Formula	Space group	Theory	Result	lab value
monoclinic CoAsO2Cl	P2_1/m, monoclinic	r2SCAN+U	volume 14.8 Å³/atom	-
tetragonal Ag2ZnSnTe4	I-4, tetragonal	r2SCAN+rVV10	field gradient Vzz (Te) 40.5 ×10²¹ V/m²; field gradient's asymmetry (Te) 0.35	-
monoclinic Ag3Mg2SnS6	C2/m, monoclinic	DFT-r2SCAN	nearest neighbours (Sn–S) 2.56 Å; nearest neighbours (Ag–S) 2.57 Å; nearest neighbours (Mg–S) 2.59 Å	-
tetragonal CrCoRh2	I4/mmm, tetragonal	DFT-r2SCAN	plasma frequency 5.92 eV; rms Fermi velocity 4.99 ×10⁵ m/s; resistivity times mean free path 7.44 ×10⁻¹⁶ Ω m²; lowest plasma frequency 5.85 eV; highest plasma frequency 6.05 eV; resistivity times mean free path along best axis 7.16 ×10⁻¹⁶ Ω m²	-
monoclinic K2Dy4Cu4S9	C2/m, monoclinic	DFT-r2SCAN	electron density of states mass 1.2 m_e; effective density of conduction states at 300 K 3.4e+19 per cm³; distance to the next conduction band 0.70 eV; hole mass 1.1 m_e; hole density of states mass 1.3 m_e; effective density of valence states at 300 K 3.7e+19 per cm³	-
EuY3(PO4)4	Cm	DFT-r2SCAN	energy of formation -3.22 eV/atom	-
tetragonal Nb2FePt9	P4/mmm, tetragonal	DFT-r2SCAN	states at Fermi level with spin-orbit coupling 0.26 per eV per atom; cohesive energy with spin-orbit coupling 5.83 eV/atom	-
C15H18N2O4	P-1	DFT-HSE06	computed band gap 2.65 eV	-
monoclinic NaAgBe2F6	C2/c, monoclinic	DFT-r2SCAN	computed least direct gap 3.73 eV	-
monoclinic NaBeH3	P2_1/c, monoclinic	r2SCAN+SOC	valence spin splitting 0.00 meV; valence spin splitting coefficient α 0.00 eV Å; conduction spin splitting 0.00 meV; conduction spin splitting coefficient α 0.00 eV Å	-
monoclinic Ag2TeSe2	C2/m, monoclinic	r2SCAN+rVV10	electrons per atom (filled shells, Ag 4d) 9.8; band centre from the Fermi level (filled shells, Ag 4d) -4.39 eV; electrons per atom (filled shells, Te 5s) 2.0; band centre from the Fermi level (filled shells, Te 5s) -11.07 eV; electrons per atom (filled shells, Te 5p) 3.8; band centre from the Fermi level (filled shells, Te 5p) -3.07 eV	-
monoclinic NaNpO(PO4)	C2/c, monoclinic	DFT-HSE06	computed least direct gap 3.30 eV	-
orthorhombic Fe2Rh3Si	Cmmm, orthorhombic	DFT-r2SCAN	electrons per atom (filled shells, Fe 3d) 6.4; band centre from the Fermi level (filled shells, Fe 3d) -3.79 eV; electrons per atom (filled shells, Rh 4d) 8.4; band centre from the Fermi level (filled shells, Rh 4d) -3.33 eV; electrons per atom (filled shells, Si 3p) 2.8; band centre from the Fermi level (filled shells, Si 3p) -5.21 eV	-
tetragonal ScHf4N5	I4/m, tetragonal	DFT-r2SCAN	colour CIELAB (L*) 97; colour CIELAB (a*) -3; colour CIELAB (b*) 10; colour CIELAB (C*) 11	-
tetragonal LaFe2SiB	I4mm, tetragonal	DFT-r2SCAN	resistivity times mean free path along worst axis 35.6 ×10⁻¹⁶ Ω m²	-
ScAg2Zn2	Cm	DFT-r2SCAN	unscreened plasma energy of free electrons 4.61 eV; least unscreened plasma energy over polarisations 4.23 eV; lowest plasmon 11.78 eV; plasmonic quality −ε1/ε2 at 633 nm 0.26; sunlight absorbed by an opaque piece 42 %; daylight through a 10 nm film 28 %	-
orthorhombic RbBa2US5	Immm, orthorhombic	r2SCAN+rVV10	energy above hull 9 meV/atom; cohesive energy 4.97 eV/atom; density 4.38 g/cm³; formation energy with spin-orbit coupling -2.013 eV/atom	-
BaAg2TiSe3S	P1	r2SCAN+rVV10	electron mass (at 21° from [011]) 0.78 m_e; electron mass (at 7° from [1−11]) 2.2 m_e; electron mass (at 25° from the normal to the bc plane) 3.3 m_e	-
ZnC2H6	P21/c	r2SCAN+rVV10	electron density of states mass 2.4 m_e; effective density of conduction states at 300 K 9.3e+19 per cm³; distance to the next conduction band 0.17 eV; hole mass 1.8 m_e; hole density of states mass 8.4 m_e; effective density of valence states at 300 K 6.1e+20 per cm³	-
triclinic C6H12O12·2H2O	P-1, triclinic	r2SCAN+rVV10	volume 7.2 Å³/atom	volume 7.50 Å³/atom (295 K, diffraction)
orthorhombic MoCoNi6	Amm2, orthorhombic	DFT-r2SCAN	elastic constant (C44) 141 GPa; elastic constant (C55) 148 GPa; elastic constant (C66) 145 GPa	-
hexagonal Sc3MnAl3Ge2	P-62m, hexagonal	DFT-r2SCAN	shear modulus 72.2 GPa; Young's modulus 174 GPa; Poisson ratio 0.20; density 4.41 g/cm³; hydrostatic bulk modulus 98.2 GPa; universal anisotropy index 0.34	-
monoclinic La2IrGa3	Cm, monoclinic	DFT-r2SCAN	shear modulus 26.8 GPa; Young's modulus 72.0 GPa; Poisson ratio 0.34; density 8.35 g/cm³; hydrostatic bulk modulus 73.1 GPa; universal anisotropy index 1.3	-
trigonal AgTi3S6	P-31c, trigonal	DFT-r2SCAN	interband ε2 (3 eV) 4.8; interband ε2 (5 eV) 8.5	-